First-principles data

According to r2SCAN+rVV10, monoclinic Ni2NbAs3 (#12) has a calculated density of 7.76 g/cc, a formation energy ΔE_cp relative to the most competing phases of 124 meV per atom, a cohesive energy (E_coh) of 4.66 eV atom⁻¹ and a density of states at the Fermi level of 0.54 per eV per atom.

At the r2SCAN level, AlTiTaN4 (C2/m) shows an atomic volume of 9.6 Å³ per atom.

At the the RPA on formation and cohesion (on r2SCAN's orbitals) level, BaLaYHfO6 (P21) shows a RPA energy of formation ΔE_f of -3.70 eV atom⁻¹.

According to r2SCAN+U, trigonal HfMnN2 (#156) has a maximum local magnetic moment of 3.84 μ_B, a saturation magnetisation μ_0M_s of 0.00 T and a ferromagnetic stabilization energy relative to the lowest competing magnetic order of -212 meV per magnetic atom.

At the r2SCAN level, YMgCu4 (F-43m) shows a formation energy from the elements of -0.22 eV atom⁻¹.

At the r2SCAN+U level, tetragonal FeSrSi2O6 (#87) shows an atomic volume of 13.7 Å³ per atom.

According to r2SCAN, HfZrPd6 (R-3m) has a net spin moment of 0.00 Bohr magnetons per atom.

According to HSE06, antifluorite lithium selenide has a calculated energy gap of 3.82 eV.

At the r2SCAN+rVV10 level, monoclinic Ga2Cu3P4 (#6) shows an atomic volume of 17.1 Å³ per atom.

At the r2SCAN level, the (0001) surface plane of rhombohedral Sc3Li2AsS4 (#166) shows a surface energy σ of 0.44 J m⁻².

According to HSE06, orthorhombic TaBiCl8 (#62) has a calculated energy gap of 3.34 eV.

According to an optimally tuned hybrid (PBE-based, with a spin-orbit correction), orthorhombic SnZrS3 (#62) has a calculated lowest direct band gap minus fundamental band gap from the optimally tuned hybrid of 0.00 eV.

At the r2SCAN level, Ba2SrCa2(BO3)3Cl (C2221) shows a calculated density of 4.04 g/cc, a formation energy ΔE_cp relative to the most competing phases of 26 meV per atom and a cohesive energy (E_coh) of 6.15 eV atom⁻¹.

At the r2SCAN level, orthorhombic Al5N6 (#44) shows a formation energy from the elements of -1.29 eV atom⁻¹.

At the r2SCAN+rVV10 level, orthorhombic IrBi2O5 (#71) shows a maximum local magnetic moment of 0.28 μ_B, a saturation magnetisation μ_0M_s of 0.00 T, a magnitude of the spin polarization at the Fermi level of 0.00 % and a ferromagnetic stabilization energy relative to the lowest competing magnetic order of -11 meV per magnetic atom.

According to r2SCAN, triclinic GaCoBaN2 (#1) has a formation energy from the elements of -0.51 eV atom⁻¹.

According to r2SCAN, orthorhombic lithium aluminum hydride (#30) has a shear modulus of 34 GPa and an E of 81 GPa.

At the r2SCAN level, tetragonal Al7Fe4Nb (#123) shows a net spin moment of 0.13 Bohr magnetons per atom.

According to r2SCAN+rVV10, monoclinic SnHgK (#12) has an atomic volume of 29.9 Å³ per atom.

At the r2SCAN level, the (100) surface of Ta3Si (P42/n) shows a surface energy σ of 2.94 J m⁻².

According to r2SCAN+DMFT at 600 K, monoclinic V2Ti2O7 (#12) has a proportion of states on the magnetic ions at the poorer edge of the DMFT band gap, defined as 0 if the gap is absent or set by a broad band of 40 %.

At the r2SCAN level, the (201) surface of Ti2Pd2In (P4/mbm) shows an electron work function of 4.12 eV.

According to r2SCAN+U, MgMnVO4 (Imma) has a bulk modulus B_0 of 162 GPa.

According to r2SCAN+rVV10, the (2 0 1) surface plane of triclinic Tl2Sb2TeSeS2 (#2) has a surface energy σ of 0.26 J m⁻².

Experimentally, FeF3 (R-3c) has a bulk modulus of 12 GPa (powder, high-pressure energy-dispersive X-ray diffraction). At the r2SCAN+U level, orthorhombic iron(III) fluoride (#17) shows a bulk modulus B_0 of 101 GPa.

According to r2SCAN+rVV10, MnNBr (Pmmn) has an atomic volume of 16.6 Å³ per atom.

According to r2SCAN, cubic K2GeH6 (#225) has a theoretical gravimetric H2 release capacity of 3.86 %.

At the PBEsol+DMFT at 600 K with a fixed double counting level, LiFe2Pd3Al6 (P-3m1) (double counting: fixed, bands: pbesol, kelvin: 600) shows a proportion of states on the magnetic ions at the poorer edge of the DMFT band gap, defined as 0 if the gap is absent or set by a broad band of 0.00 %.

At the r2SCAN+rVV10 level, CsRbPa2Te6 (Fm-3m) shows an atomic volume of 41.2 Å³ per atom.

According to r2SCAN, orthorhombic Mn4La2GeSiC2 (#38) has a bulk modulus B_0 of 87 GPa.

According to DFT (HSE06), monoclinic VZnO3 (#15) has a HSE06 starting-point band gap for G0W0 of 1.88 eV.

At the r2SCAN+rVV10 level, monoclinic IrBiYSe5 (#12) shows a formation energy from the elements of -0.93 eV atom⁻¹.